{"compound": "ordered Sn0.5Ge0.5Se", "space_group": "Pmc21, orthorhombic", "method": "rVV10", "unit-cell edge length a [Å]": 4.088, "unit cell dimension b [Å]": 4.560, "unit-cell edge length c [Å]": 11.55, "density ρ [g cm⁻³]": 5.386, "avg. NN distance rNN [Å]": 2.664, "mean layer spacing [Å]": 5.778}
{"compound": "Cd2 Sb2 Sr1", "space_group": "C2/m, monoclinic", "method": "r²SCAN", "unit-cell edge length a [Å]": 8.226, "unit cell dimension b [Å]": 4.751, "unit-cell edge length c [Å]": 7.881, "density ρ [g cm⁻³]": 5.995, "avg. NN distance rNN [Å]": 2.991, "average distance d_avg from Sr to the 6 nearest atoms [Å]": 3.385}
{"compound": "Nb", "measured": "a = 3.3 Å (body-centred cubic, 300 K, X-ray diffraction), density = 8.57 g/cm³ (at STP)", "method": "LDA", "unit-cell edge length a [Å]": 3.239, "density ρ [g cm⁻³]": 9.079, "avg. NN distance rNN [Å]": 2.805, "minimum atomic pair distance r_min [Å]": 2.805}
{"compound": "ordered Hf0.5Ti1.5N", "space_group": "Amm2, orthorhombic", "method": "r²SCAN", "unit-cell edge length a [Å]": 3.087, "unit cell dimension b [Å]": 7.008, "unit-cell edge length c [Å]": 7.252}
{"compound": "cuprostibite (Cu2Sb)", "system": "ε_biaxial = -1.5%, strain plane (001)", "measured": "unstrained Cu2Sb (tP6, P4/nmm): a = 4 Å", "method": "GGA-PBE", "unit-cell edge length a [Å]": 3.972, "unit-cell edge length c [Å]": 6.237}
{"compound": "Ag5 O6 Pb2", "space_group": "P-31m, trigonal", "measured": "a = 5.932, c = 6.41 Å (hexagonal layered, Kagome silver layers, powder, diffraction)", "method": "r²SCAN", "unit-cell edge length a [Å]": 5.948, "unit-cell edge length c [Å]": 6.467}
{"compound": "alpha-LiFeO2-type LiInO2", "system": "Li-site Mg (Mg_Li), 10% Mg substitution", "method": "GGA-PBEsol", "unit-cell edge length a [Å]": 4.380, "unit-cell edge length c [Å]": 9.166, "⟨d⟩ from the doped site to its 4 NNs [Å]": 2.099, "volumetric strain based on volume per atom [%]": 0.769}
{"compound": "hexagonal La2O3", "system": "La-site Zr (Zr_La), substituted fraction x = 1/12", "method": "GGA-PBE", "unit-cell edge length a [Å]": 3.913, "unit-cell edge length c [Å]": 6.108, "⟨d⟩ from the doped site to its 7 NNs [Å]": 2.281, "volumetric strain based on volume per atom [%]": -2.454}
{"compound": "cubic perovskite CsCdF3", "space_group": "Pm-3m, cubic", "measured": "a = 4.467 Å (cubic perovskite, 300 K, synchrotron powder x-ray diffraction)", "method": "GGA-PBEsol", "unit-cell edge length a [Å]": 4.467}
{"compound": "ordered Cd0.5Hg0.5S", "space_group": "P3m1, trigonal", "system": "S-site Cl (Cl_S) (next to 1 Cd and 3 Hg), substituted fraction x = 1/18", "method": "GGA-PBEsol", "unit-cell edge length a [Å]": 4.171, "unit-cell edge length c [Å]": 6.792, "⟨d⟩ from the doped site to its 4 NNs [Å]": 2.854, "volumetric strain based on volume per atom [%]": 1.712}
{"compound": "ZrSi4GeN8", "space_group": "I-4", "method": "r²SCAN", "unit-cell edge length a [Å]": 6.753, "unit-cell edge length c [Å]": 6.597}
{"compound": "Al4 As5 Ga2 P1", "space_group": "P3m1, trigonal", "system": "As-site Te (Te_As) (site 5 of 5), substituted fraction x = 1/15", "method": "LDA", "unit-cell edge length a [Å]": 3.979, "unit-cell edge length c [Å]": 19.51, "⟨d⟩ from the doped site to its 4 NNs [Å]": 2.677, "volumetric strain based on volume per atom [%]": 2.004}
{"compound": "HfTaS2Se2", "space_group": "Pm", "method": "PBE+D3(BJ)", "unit-cell edge length a [Å]": 5.922, "unit cell dimension b [Å]": 3.503, "unit-cell edge length c [Å]": 6.095, "density ρ [g cm⁻³]": 7.637, "avg. NN distance rNN [Å]": 2.527, "β angle of the conventional unit cell [deg]": 90.16}
{"compound": "B3P2N", "space_group": "Cmc21", "system": "C substituting for P, 1 in 16", "method": "GGA-PBEsol", "unit-cell edge length a [Å]": 8.890, "unit cell dimension b [Å]": 5.108, "unit-cell edge length c [Å]": 4.881, "⟨d⟩ from the doped site to its 4 NNs [Å]": 1.705, "volumetric strain based on volume per atom [%]": -2.136}
{"compound": "Au1 Pd1", "space_group": "P4/nmm, tetragonal", "system": "Pd-site Cu (Cu_Pd), substituted fraction x = 1/16", "method": "GGA-PBE", "unit-cell edge length a [Å]": 2.860, "unit-cell edge length c [Å]": 8.072, "⟨d⟩ from the doped site to its 12 NNs [Å]": 2.804, "volumetric strain based on volume per atom [%]": -0.510}
{"compound": "Ge2 N4 Si1", "space_group": "I-42d, tetragonal", "system": "N-site S (S_N), substituted fraction x = 1/16", "method": "GGA-PBE", "unit-cell edge length a [Å]": 6.950, "unit-cell edge length c [Å]": 6.686, "⟨d⟩ from the doped site to its 3 NNs [Å]": 2.253, "volumetric strain based on volume per atom [%]": 5.264}
{"compound": "MoSi2-type Hf2Cu", "measured": "a = 3.17, c = 11.133 Å (MoSi2 type)", "method": "LDA", "unit-cell edge length a [Å]": 3.109, "unit-cell edge length c [Å]": 10.85}
{"compound": "WSeTe", "space_group": "P-3m1", "method": "rVV10", "unit-cell edge length a [Å]": 3.473, "unit-cell edge length c [Å]": 13.75, "density ρ [g cm⁻³]": 9.030, "avg. NN distance rNN [Å]": 2.646, "mean layer spacing [Å]": 6.874}
{"compound": "ordered CuIn0.25Ga0.75O2", "space_group": "P2/m, monoclinic", "system": "Ga-site Al (Al_Ga) (site 1 of 3), substituted fraction x = 1/6", "method": "r²SCAN", "unit-cell edge length a [Å]": 5.282, "unit cell dimension b [Å]": 3.029, "unit-cell edge length c [Å]": 11.46, "⟨d⟩ from the doped site to its 6 NNs [Å]": 1.956, "volumetric strain based on volume per atom [%]": -1.018}
{"compound": "NiBr2", "space_group": "R-3m", "measured": "a = 3.7 Å, density = 5.098 g/cm³ (trigonal)", "method": "PBE+D3(BJ)", "unit-cell edge length a [Å]": 3.639, "unit-cell edge length c [Å]": 18.14, "density ρ [g cm⁻³]": 5.232, "avg. NN distance rNN [Å]": 2.528, "mean layer spacing [Å]": 6.048}
{"compound": "hcp Ag", "space_group": "P63/mmc, hexagonal", "measured": "a = 2.93, c = 4.79 Å (diffraction); Ag (cubic close-packed, Fm-3m): density = 10.5 g/cm³", "method": "r²SCAN", "unit-cell edge length a [Å]": 2.904, "unit-cell edge length c [Å]": 4.755, "density ρ [g cm⁻³]": 10.31, "avg. NN distance rNN [Å]": 2.904, "average distance d_avg from Ag to the 12 nearest atoms [Å]": 2.907}
{"compound": "ordered W0.5Mo0.5O3", "space_group": "P4mm, tetragonal", "system": "W-site Nb (Nb_W), substituted fraction x = 1/4", "method": "GGA-PBEsol", "unit-cell edge length a [Å]": 5.311, "unit-cell edge length c [Å]": 4.000, "⟨d⟩ from the doped site to its 5 NNs [Å]": 1.930, "volumetric strain based on volume per atom [%]": 1.236}
{"compound": "ordered Hf0.8Zr0.2Se2", "space_group": "C2/m, monoclinic", "method": "r2SCAN+D3(BJ)", "unit-cell edge length a [Å]": 13.98, "unit cell dimension b [Å]": 3.754, "unit-cell edge length c [Å]": 14.39, "density ρ [g cm⁻³]": 7.015, "avg. NN distance rNN [Å]": 2.663, "β angle of the conventional unit cell [deg]": 92.19}
{"compound": "ordered In0.2Ga0.4Al0.4Sb", "space_group": "R3m, rhombohedral", "system": "Sb-site Sn (Sn_Sb) (next to 1 Al and 3 Ga), substituted fraction x = 1/20", "method": "GGA-PBE", "unit-cell edge length a [Å]": 4.446, "unit-cell edge length c [Å]": 54.82, "⟨d⟩ from the doped site to its 4 NNs [Å]": 2.670, "volumetric strain based on volume per atom [%]": -0.119}
{"compound": "ordered Ge0.7Si0.3", "space_group": "Cm, monoclinic", "system": "Si-site B (B_Si) (site 2 of 3), substituted fraction x = 1/9", "method": "GGA-PBE", "unit-cell edge length a [Å]": 6.876, "unit cell dimension b [Å]": 3.970, "unit-cell edge length c [Å]": 16.39, "⟨d⟩ from the doped site to its 4 NNs [Å]": 2.145, "volumetric strain based on volume per atom [%]": -2.828}
{"compound": "half-Heusler ZrCoSb", "space_group": "F-43m", "measured": "a = 6.074 Å (300 K, powder XRD)", "method": "r²SCAN", "unit-cell edge length a [Å]": 6.065, "density ρ [g cm⁻³]": 8.094, "avg. NN distance rNN [Å]": 2.626, "minimum atomic pair distance r_min [Å]": 2.626}
{"compound": "Hf1 N6 Zr5", "space_group": "P-6m2, hexagonal", "method": "GGA-PBE", "unit-cell edge length a [Å]": 3.185, "unit-cell edge length c [Å]": 16.47}
{"compound": "Al1 Ti3", "space_group": "P63/mmc, hexagonal", "system": "Al-site In (In_Al), substituted fraction x = 1/6", "method": "r²SCAN", "unit-cell edge length a [Å]": 5.778, "unit-cell edge length c [Å]": 4.661, "⟨d⟩ from the doped site to its 12 NNs [Å]": 2.910, "volumetric strain based on volume per atom [%]": 1.499}
{"compound": "S4 Sn1 Ta1", "space_group": "P2/m, monoclinic", "method": "PBE+D3(BJ)", "unit-cell edge length a [Å]": 5.640, "unit cell dimension b [Å]": 3.506, "unit-cell edge length c [Å]": 6.466, "density ρ [g cm⁻³]": 5.558, "avg. NN distance rNN [Å]": 2.488, "β angle of the conventional unit cell [deg]": 91.04}
{"compound": "O3 Si1 Zn1", "space_group": "Imm2, orthorhombic", "method": "GGA-PBEsol", "unit-cell edge length a [Å]": 2.759, "unit cell dimension b [Å]": 10.86, "unit-cell edge length c [Å]": 5.881}
{"compound": "γ-MoC", "space_group": "P-6m2", "measured": "a = 2.9, c = 2.82 Å (γ, WC type, phase in sintered diamond-Mo composite, X-ray diffraction)", "method": "GGA-PBE", "unit-cell edge length a [Å]": 2.918, "unit-cell edge length c [Å]": 2.826}
{"compound": "Cu3Se2", "space_group": "Cmm2", "system": "P substituting for Se (8-fold site), 1 in 12", "method": "GGA-PBEsol", "unit-cell edge length a [Å]": 5.320, "unit cell dimension b [Å]": 5.350, "unit-cell edge length c [Å]": 5.711, "⟨d⟩ from the doped site to its 8 NNs [Å]": 2.403, "volumetric strain based on volume per atom [%]": -0.234}